formula  space group  system  theory  remark  result  experiment
In2B2Al3As7  R3m  -  r2SCAN  -  cell volume per atom 21.9 Å3/atom  -
orthorhombic Fe₃Ni  Immm, No. 71  at a pressure of 2 GPa  PBEsol  -  cell volume per atom 11.0 Å3/atom  -
rhombohedral Ni₂Cu₄Al  R3m, No. 160  -2.4% biaxial strain parallel to (0001)  OFR2  -  net magnetic moment μ 0.05 Bohr magnetons per atom  -
hexagonal KTaO₂  P6₃/mmc, No. 194  -  PBEsol  -  compression modulus 160 GPa  -
C8H26In2N4  P-1  -  rVV10  -  calculated band gap 2.34 eV  -
rhombohedral Sc₅InGaN₇  R3m, No. 160  -  PET-OMat-S (machine-learned potential)  -  lowest optical phonon frequency at Γ (imaginary shown as negative) 68.93 cm⁻¹  -
Ba3Sr5Ti8O24  P4/mmm  +3% biaxial strain in the (110) plane  PET-OMat-S+D3(BJ) (machine-learned potential)  -  cell volume per atom 12.9 Å3/atom  -
Sn2PtS6  C2/m  -  DD-r2SCANH  -  calculated band gap 2.40 eV  -
monoclinic SrN₆  P2₁/m, No. 11  uniaxially strained by +0.5% along [100]  PET-OMAD-S (machine-learned potential)  -  elastic strain energy 0.075 meV atom⁻¹; applied uniaxial stress (σ > 0 for tension) 0.346 GPa  -
triclinic Zr₃Ti₃N  P1, No. 1  at a pressure of 4.5 GPa  PBEsol  -  cell volume per atom 16.8 Å3/atom  -
hexagonal ZrTi₇S₈  P6̄m2, No. 187  -  SCAN  doubtful: the average over energy may be far from the value at the Fermi level itself, and can even change the other way  near-Fermi-level density of states (DOS, window half-width ≈ 0.4 eV) 0.255 states/eV per atom  -
orthorhombic AgCu₂  Cmcm, No. 63  -  MACE-MPA-0 (machine-learned potential)  -  lowest optical phonon frequency at Γ (imaginary shown as negative) 73.96 cm⁻¹  -
rhombohedral Au₃Cu₂  R3̄m, No. 166  -  EAM (force field)  -  lowest optical phonon frequency at Γ (imaginary shown as negative) 34.49 cm⁻¹  -
MnF3  C2/c  spins parallel  WC  -  cell volume per atom 12.6 Å3/atom  MnF3 (C2/c): volume 12.55 Å³/atom (diffraction)
orthorhombic In₃GaAs₂Sb₂  Fmm2, No. 42  -0.75% biaxial strain parallel to (001)  PET-MAD-S 1.6 (machine-learned potential)  -  cell volume per atom 29.8 Å3/atom  -
BiOBr  -  sheet  PBEsol  -  ionisation energy 7.16 eV  -
rhombohedral Sb₃Ga₄P₆As  R3m, No. 160  -  MACE-MPA-0 (machine-learned potential)  -  cell volume per atom 26.2 Å3/atom  -
orthorhombic Mg₃HgTeSe₃  Imm2, No. 44  -  HSE06  -  energy relative to the R3m ordering 2.916 meV atom⁻¹  -
Cr5Co3  Cmmm  -  MACE-MPA-0 (machine-learned potential)  -  G_H 75.77 GPa; VRH Young's modulus 200.0 GPa; Poisson's ratio (Hill) 0.320; longitudinal sound speed in the polycrystalline material 5.915 km s⁻¹; isotropic aggregate V_S 3.045 km s⁻¹; θ_D^el 455.2 K  -
WNb2S6  P-6m2  at 0.5 GPa  GFN1-xTB (tight binding)  doubtful: it relaxed to a cell whose proportions differ from the given one's by over 8%  cell volume per atom 16.6 Å3/atom  -
tetragonal Sr₂AlTaO₆  P4/mmm, No. 123  P4/mmm ordering, 67% unlike pairs  DD-RSH-CAM  -  median optical excitation energy 12.07 eV  -
tetragonal W₄Ag  I4/m, No. 87  -  HISS  -  compression modulus 283 GPa  -
trigonal TiMo₃Se₂Te₆  P3m1, No. 156  -  r2SCAN+rVV10  -  crystallographic density D_x 6.992 g/cm³; mean nearest-neighbor separation 2.671 Å; a 3.532 Å; average nearest-neighbor distance at the 6-coordinate Ti site 2.660 Å  -
hexagonal Ti₄AuAsC₂  P6̄m2, No. 187  -  vdW-DF-cx  doubtful: it includes the strain energy of another functional's geometry  ΔE_f -0.87 eV atom⁻¹  -
rhombohedral MgHg₃S₂Se₂  R3̄m, No. 166  -  HSE06  doubtful: it includes the strain energy of another functional's geometry  ΔE_f -0.40 eV atom⁻¹  -
Mn4Si7  P-4c2  -0.8% uniaxial strain along [001]  PET-OMAD-S (machine-learned potential)  -  cell volume per atom 11.6 Å3/atom  unstrained Mn4Si7 (P-4c2): volume 12.16 Å³/atom (diffraction)
trigonal Mo₂VS₄Se₂  P3m1, No. 156  -  r2SCAN+D3(BJ)  -  net magnetic moment μ 0.11 Bohr magnetons per atom  -
hexagonal Hf₅Al₄  P6₃/mcm, No. 193  -  r2SCAN  -  cell volume per atom 19.1 Å3/atom  -
monoclinic C₄H₁₀Cl₂N₁₀Zn  C2/c, No. 15  at a pressure of 12 GPa  LDA  -  calculated band gap 4.10 eV  -
TlSbF8  Amm2  -  PET-MAD-S 1.6 (machine-learned potential)  without LO-TO splitting  ω_max(Γ) 724 cm⁻¹  -
FeNb2S6  Cm  Cm order with 56% unlike pairs  PBEsol  -  near-Fermi-level density of states (DOS, window half-width ≈ 0.4 eV) 0.258 states/eV per atom; degree of spin polarisation around E_F -5.51 %; largest atomic spin magnetic moment 0.785 μB  -
HfNbF6  I4/mmm  -  PBEsol  -  near-Fermi-level density of states (DOS, window half-width ≈ 0.4 eV) 0.852 states/eV per atom  -